First-principles data

rock-salt CdS (space group Fm-3m), -1.5% biaxial strain in the (110) plane
functional: PBEsol
volume: 19 Å³ per atom
expt.: unstrained CdS (F-43m): volume = 24.81 Å³/atom (diffraction)

Bi3InS6 (space group Cmc21)
functional: PBEsol
volume: 25 Å³ per atom

HgInAsS (space group R3m)
functional: LDA
volume: 26 Å³ per atom

Rb2TeO2F4 (space group I4/m), -2.25% uniaxial strain along [100]
functional: SevenNet-0 (machine-learned potential)
volume: 21 Å³ per atom